Calculated properties

At the DFT-PBEsol level, bct In (-1.2% uniaxial strain along [100]) shows an EPC constant λ of 0.929 and an electronic MFP λ_e (T = 300 K) of 9.440 nm. In experiments on unstrained In (I4/mmm), the electron–phonon coupling constant is 0.805 (inversion of superconducting tunnelling spectra).
At the revPBE+D3(BJ) level, zinc blende CdS [F-43m, no. 216] (+1% biaxial strain in the (111) plane) shows a strain energy per atom of 1.212 meV atom⁻¹ and an avg. in-plane stress (+ = tension) of 0.894 GPa.